In experiments on Ni3Se4 (C2/m), a = 12.15 Å (powder, diffraction, on the paper's own axes) and the density is 6.88 g/cm³ (wilkmanite). Within GGA-PBE, wilkmanite (Ni3Se4) (space group C2/m) is found to have a cell length a of 11.98 Å, a cell parameter along the b axis of 3.678 Å, a c of 6.210 Å, a theoretical density of 6.923 g cm⁻³, a mean nearest-neighbor separation of 2.429 Å and a conventional unit-cell parameter β of 120.4 deg.
Experiment gives ZrCr2 (Fd-3m) a = 7.207 Å (C15 Cu2Mg type, high-temperature phase). Experiment gives ZrCr2 (phase not stated) a density of 6.8 g/cm³. Within GGA-PBEsol, C15 ZrCr2 (space group Fd-3m) is found to have a cell length a of 7.052 Å, a theoretical density of 7.395 g cm⁻³ and a mean nearest-neighbor separation of 2.637 Å.
GaPSe4 (space group I-4) was studied in GGA-PBE, where its cell length a equals 5.972 Å, its c equals 9.388 Å, its theoretical density equals 4.133 g cm⁻³, its mean nearest-neighbor separation equals 2.277 Å, its minimum first-shell coordination distance d_min of Se equals 2.240 Å and its maximum first-shell Se–neighbour separation r_max equals 2.463 Å.
Pt3PdGeSi3 (space group Pm) (+3% biaxial strain in the (100) plane) was studied in GGA-PBEsol, where its cell length a equals 5.455 Å, its cell parameter along the b axis equals 3.717 Å, its c equals 6.166 Å, its theoretical density equals 11.27 g cm⁻³, its mean nearest-neighbor separation equals 2.438 Å and its minimum first-shell coordination distance d_min of Pd equals 2.427 Å.